{"formula": "lithium zinc cadmium phosphide (Li2ZnCdP2)", "sg": "P-4m2, #115", "xc": "DFT (PBE)", "atomic volume [Å³/atom]": 17.5}
{"formula": "indium aluminum phosphide (InAlP2)", "sg": "P-4m2, #115", "case": "+1% strain along [110], no Poisson relaxation", "experiment": "In0.5Al0.5P (zincblende random alloy, F-43m): smallest direct gap 2.6 eV (film, low-temperature optical absorption)", "xc": "GW (G0W0 from PBE)", "computed band-gap energy [eV]": 2.20}